Simulation summary

Calculations on cubic PtBe$_5$ (space group F-43m, #216) with r2SCAN yield a volume of 8.8 Å³/atom.

Calculations on hexagonal W$_7$Os$_3$B$_2$C$_6$ (space group P-6m2, #187) with r2SCAN yield a volume of 10.9 Å³/atom.

With r2SCAN, we obtain for LiTi3C2 (space group P63/mmc) (no spin) a volume of 13.8 Å³/atom.

With r2SCAN, we obtain for tetragonal lithium aluminum disulfide (LiAlS$_2$) (space group I-42d, #122) a volume of 19.8 Å³/atom.

With PBE, we obtain for tetragonal CaBe$_2$Ge$_2$ (space group P4/nmm, #129) a volume of 16.0 Å³/atom. Measurements on CaBe2Ge2 (P4/nmm) find a volume of 16.03 Å³/atom (diffraction).

With PBE, we obtain for cubic spinel nickel rhodite a volume of 11.2 Å³/atom.

With PBE, we obtain for rhombohedral Lu$_3$Y$_2$P$_4$ (space group R-3m, #166) a volume of 23.3 Å³/atom.

Calculations on CoO(OH) (space group P3m1) (no spin) with r2SCAN+rVV10 yield a volume of 7.6 Å³/atom. Measurements on CoO(OH) (P63/mmc) find a volume of 7.77 Å³/atom (diffraction).

Calculations on monoclinic Cu$_2$SeS$_4$ (space group P2$_1$, #4) with r2SCAN+rVV10 yield a volume of 21.1 Å³/atom.

Calculations on Ca2Pt2Zn (space group C2/c) with r2SCAN yield a volume of 21.1 Å³/atom.

Calculations on RbTaF6 (space group P63mc) with PBE yield a volume of 33.6 Å³/atom.

With r2SCAN, we obtain for Ba2CaWO6 (space group I4/m) a volume of 14.8 Å³/atom. In the lab, it shows a volume of 14.81 Å³/atom (diffraction).

With r2SCAN, we obtain for PtBe2 (space group P6222) a volume of 10.4 Å³/atom.

With r2SCAN+D4, we obtain for monoclinic antimony sulfoiodide (SbSI) (space group P2$_1$/m, #11) a volume of 31.8 Å³/atom. Experiment gives SbSI (Pnma) a volume of 29.73 Å³/atom (diffraction).

With r2SCAN, we obtain for tetragonal Gd$_2$LuAu$_2$ (space group P4/mbm, #127) a volume of 25.4 Å³/atom.

Calculations on Mn2OsPt3Zn2 (space group P4/mmm) with r2SCAN yield a volume of 14.1 Å³/atom.

With r2SCAN+rVV10, we obtain for V6SeS11 (space group P31m) a volume of 17.9 Å³/atom.

With r2SCAN, we obtain for LuIrBe (space group P-6m2) a volume of 16.7 Å³/atom.

Calculations on monoclinic Tl$_2$TeI$_6$ (space group P2$_1$/c, #14) with r2SCAN+rVV10 yield a volume of 40.1 Å³/atom. Measurements on it find a volume of 40.12 Å³/atom (diffraction).

Calculations on cubic Fr$_4$BaU$_3$O$_{12}$ (space group Im-3, #204) with r2SCAN yield a volume of 19.1 Å³/atom.

With r2SCAN, we obtain for orthorhombic TbHO (space group Pnma, #62) a volume of 12.7 Å³/atom.

With r2SCAN+rVV10, we obtain for orthorhombic Li$_2$MnVO$_4$ (space group Imma, #74) a volume of 8.8 Å³/atom.

Calculations on rhombohedral Sn$_4$As$_3$ (space group R-3m, #166) with r2SCAN+rVV10 yield a volume of 24.9 Å³/atom. Experiment gives it a volume of 24.76 Å³/atom (diffraction).

Calculations on rhombohedral CrH$_3$TeO$_6$ (space group R3, #146) with r2SCAN yield a volume of 8.9 Å³/atom.